Calculated properties

HSE06 hybrid DFT run on marcasite-type RuTe2 in Pnnm finished: volume per atom = 22.5 Å^3/atom [expt.: volume 22.66 Å³/atom (diffraction)]
DFT-LDA run on SnS in P3m1, +0.75% biaxial strain in the (0001) plane (remark: doubtful: it relaxed to a cell whose proportions differ from the given one's by over 8%) finished: volume per atom = 24.5 Å^3/atom [expt.: unstrained SnS (Pnma): volume 24.19 Å³/atom (diffraction)]
SevenNet-l3i5 (machine-learned potential) run on AlNO₂Zn₂ in Cmc2₁ finished: volume per atom = 11.8 Å^3/atom
BEEF-vdW run on As₂CaSrZn in Cmc2₁ finished: volume per atom = 26.0 Å^3/atom
HSE06 hybrid DFT run on ordered In₀.₇₅Al₀.₂₅As₀.₂₅Sb₀.₇₅ in P3m1 finished: volume per atom = 31.9 Å^3/atom
DFT-LDA run on Ir₃Ru in Pm3̄m finished: volume per atom = 13.8 Å^3/atom
DFT (PBEsol) run on ordered Sc₀.₅Al₀.₅N in R3m finished: volume per atom = 12.3 Å^3/atom
r2SCAN meta-GGA run on Cd₂O₄Si in I4/mmm finished: volume per atom = 10.4 Å^3/atom